Relaxed structures from a DFT study of HfS2 (P-3m1) with As on 1.04% of the S sites (3.1×10²⁰ cm⁻³); bulk layered crystal, periodic array of neutral dopants, at the undoped r2SCAN+rVV10 lattice

They can include metastable forms, forms that only their symmetry keeps from distorting, and reference structures, such as a clean host or a free molecule. Many lattices were held, and may come from another functional.

A doped cell (1 As, 48 Hf and 95 S atoms, net moment 1 μB), relaxed in r2SCAN+rVV10 on the undoped crystal's lattice:
144
Lattice="7.2609 12.5762 0 -7.2609 12.5762 0 0 0 17.6403" pbc="T T T"
Hf -3.634 6.294 -0.001
Hf 0 6.295 0.014
Hf 3.634 6.294 -0.001
Hf -5.442 9.427 -0.001
Hf 5.442 9.427 -0.001
Hf -3.624 12.573 0.014
Hf 3.624 12.573 0.014
Hf -5.408 15.742 0.019
Hf -1.809 15.72 -0.001
Hf 1.809 15.72 -0.001
Hf 5.408 15.742 0.019
Hf 0 25.109 0.019
S -1.827 5.273 1.443
S 1.827 5.273 1.443
S -3.626 8.387 1.432
S 0 8.394 1.433
S 3.626 8.387 1.432
S -5.423 11.502 1.443
S -1.806 11.523 1.433
S 1.806 11.523 1.433
S 5.423 11.502 1.443
S -3.596 14.666 1.443
S 0 14.667 1.432
S 3.596 14.666 1.443
S -1.811 17.819 1.431
S 1.811 17.819 1.431
S 0 20.956 1.431
As 0 2.096 1.601
S 0 4.181 4.44
S -1.816 7.336 4.442
S 1.816 7.336 4.442
S -3.631 10.479 4.442
S 0 10.48 4.443
S 3.631 10.479 4.442
S -5.455 13.63 4.44
S -1.814 13.625 4.442
S 1.814 13.625 4.442
S 5.455 13.63 4.44
S -3.632 16.767 4.448
S 0 16.769 4.445
S 3.632 16.767 4.448
S -1.815 19.912 4.445
S 1.815 19.912 4.445
S 0 23.058 4.448
Hf -3.632 6.289 5.876
Hf 0 6.292 5.871
Hf 3.632 6.289 5.876
Hf -5.445 9.43 5.876
Hf -1.815 9.432 5.874
Hf 1.815 9.432 5.874
Hf 5.445 9.43 5.876
Hf -3.627 12.574 5.871
Hf 0 12.577 5.874
Hf 3.627 12.574 5.871
Hf -5.443 15.722 5.888
Hf -1.814 15.721 5.876
Hf 1.814 15.721 5.876
Hf 5.443 15.722 5.888
Hf 0 18.864 5.878
Hf 0 25.149 5.888
S 0 2.096 7.317
S -1.812 5.243 7.309
S 1.812 5.243 7.309
S -3.629 8.385 7.311
S 0 8.383 7.307
S 3.629 8.385 7.311
S -5.442 11.53 7.309
S -1.816 11.529 7.307
S 1.816 11.529 7.307
S 5.442 11.53 7.309
S -3.63 14.668 7.309
S 0 14.671 7.311
S 3.63 14.668 7.309
S -1.816 17.816 7.311
S 1.816 17.816 7.311
S 0 20.961 7.311
S 0 4.192 10.328
S -1.815 7.335 10.327
S 1.815 7.335 10.327
S -3.631 10.481 10.327
S 0 10.48 10.325
S 3.631 10.481 10.327
S -5.446 13.624 10.328
S -1.816 13.625 10.327
S 1.816 13.625 10.327
S 5.446 13.624 10.328
S -3.631 16.768 10.328
S 0 16.768 10.328
S 3.631 16.768 10.328
S -1.815 19.912 10.328
S 1.815 19.912 10.328
S 0 23.057 10.328
Hf 0 0.001 11.762
Hf -1.815 3.144 11.762
Hf 1.815 3.144 11.762
Hf -3.63 6.288 11.761
Hf 0 6.288 11.761
Hf 3.63 6.288 11.761
Hf -5.445 9.432 11.761
Hf -1.815 9.432 11.759
Hf 1.815 9.432 11.759
Hf 5.445 9.432 11.761
Hf -3.63 12.576 11.761
Hf 0 12.576 11.759
Hf 3.63 12.576 11.761
Hf -1.815 15.72 11.761
Hf 1.815 15.72 11.761
Hf 0 18.864 11.762
S 0 2.096 13.196
S -1.814 5.24 13.195
S 1.814 5.24 13.195
S -3.629 8.385 13.192
S 0 8.385 13.191
S 3.629 8.385 13.192
S -5.446 11.529 13.195
S -1.815 11.528 13.191
S 1.815 11.528 13.191
S 5.446 11.529 13.195
S -3.631 14.672 13.195
S 0 14.671 13.192
S 3.631 14.672 13.195
S -1.816 17.816 13.194
S 1.816 17.816 13.194
S 0 20.961 13.194
S 0 4.171 16.248
S -1.811 7.335 16.204
S 1.811 7.335 16.204
S -3.63 10.484 16.204
S 0 10.48 16.199
S 3.63 10.484 16.204
S -5.464 13.635 16.248
S -1.818 13.622 16.204
S 1.818 13.622 16.204
S 5.464 13.635 16.248
S -3.613 16.778 16.209
S 0 16.768 16.202
S 3.613 16.778 16.209
S -1.815 19.912 16.202
S 1.815 19.912 16.202
S 0 23.036 16.209
Hf -1.816 9.432 17.631
Hf 1.816 9.432 17.631
Hf 0 12.577 17.631
Hf 0 18.864 17.634
